Within r2SCAN+D4, Al2Hg3S4 [C2/m] is found to have an energy of formation of -0.74 eV per atom.
Tl2Cu [I4/mcm] was studied in DFT-r2SCAN, where its energy of formation equals 0.19 eV per atom.
Within DFT-r2SCAN, ThRhSi3 [I4mm] is found to have an energy of formation of -0.83 eV per atom.
ordered Zr0.5Ti0.5Al3 [Fm-3m] was studied in DFT-r2SCAN, where its energy of formation equals -0.44 eV per atom.
Within DFT-r2SCAN, ScTl2NaCl6 [Fm-3m] is found to have an energy of formation of -1.90 eV per atom.
AlOs2Si [Pmma] was studied in DFT-r2SCAN, where its energy of formation equals -0.46 eV per atom.
In2S3 [R-3c] was studied in r2SCAN+rVV10, where its energy of formation equals -0.76 eV per atom. In the lab, In2S3 (I41/amd) shows a formation enthalpy of -356 kJ/mol.
Within B3LYP, CuCl [F-43m] is found to have an energy of formation of -0.71 eV per atom. Experimentally, it has a formation enthalpy of -136 kJ/mol (cubic).
Within r2SCAN+rVV10, Cd5Hg6Sr3Te2 [R-3m] is found to have an energy of formation of -0.61 eV per atom.
Li2WO4·H2O [P21] was studied in DFT-r2SCAN, where its energy of formation equals -2.00 eV per atom.
Bi2Na4Te [C2/m] was studied in r2SCAN+rVV10, where its energy of formation equals -0.66 eV per atom.
Within DFT-r2SCAN, C3N4 [I-42m] is found to have an energy of formation of 0.57 eV per atom.
ordered Na0.5Li0.5NO3 [P21/c] was studied in DFT-r2SCAN, where its energy of formation equals -1.01 eV per atom.
Within rev-vdW-DF2, Na3HO [P63mc] is found to have an energy of formation of -0.85 eV per atom.
Zn4SbTe2Br [I-4] was studied in r2SCAN+rVV10, where its energy of formation equals -0.42 eV per atom.
LuIr2BeB [P4/nmm] was studied in DFT-r2SCAN, where its energy of formation equals -0.76 eV per atom.
KLiZn3O4 [Cm] was studied in DFT-HSE06, where its energy of formation equals -1.57 eV per atom.
Within DFT-r2SCAN, Ni2FeMn2 [I4/mmm] is found to have an energy of formation of -0.13 eV per atom.
rock-salt MgSe [Fm-3m] was studied in r2SCAN+rVV10, where its energy of formation equals -1.47 eV per atom. In the lab, it shows a formation enthalpy of -293 kJ/mol, or -1.52 eV/atom (powder, tabulated experimental enthalpy).
Within r2SCAN+rVV10, TaNbO2Cl4 [Cm] is found to have an energy of formation of -2.15 eV per atom.
Zr3YS6 [C2/m] was studied in DFT-r2SCAN, where its energy of formation equals -1.95 eV per atom.
KAuTe [Pmma] was studied in r2SCAN+rVV10, where its energy of formation equals -0.72 eV per atom.
AuPd2Mg3H3 [Pmmm] was studied in DFT-r2SCAN, where its energy of formation equals -0.42 eV per atom.
K2CeB2O6 [R-3m] was studied in DFT-r2SCAN, where its energy of formation equals -2.78 eV per atom.